r2SCAN+rVV10 run on triclinic ordered In0.75GaAl0.25Se3S2 [P1] finished: calculated band gap Eg = 1.64 eV
DFT-r2SCAN run on orthorhombic CdAsP [I212121] finished: calculated band gap Eg = 0.83 eV
GW (G0W0 from r2SCAN) run on tetragonal Mg7Ge2Bi2 [P-4m2], start: r²SCAN finished: calculated band gap Eg = 1.10 eV
GW (G0W0 from r2SCAN) run on antifluorite lithium oxide finished: calculated band gap Eg = 8.17 eV [lab value: optical gap 6.6 eV (optical absorption)]
DFT-HSE06 run on orthorhombic barium digermanate [Cmce] finished: calculated band gap Eg = 3.97 eV
DFT-HSE06 run on rhombohedral Ge3As2Te6 [R3m] (remark: without spin-orbit coupling) finished: calculated band gap Eg = 0.15 eV
DFT-HSE06 run on SbAsSe3 [R3m] finished: calculated band gap Eg = 0.66 eV
DFT-HSE06 run on orthorhombic calcium pyroantimonate [Imma] finished: calculated band gap Eg = 3.85 eV [lab value: optical gap 4.5 eV (from a Tauc plot, at an unstated temperature, by diffuse reflectance, on a powder)]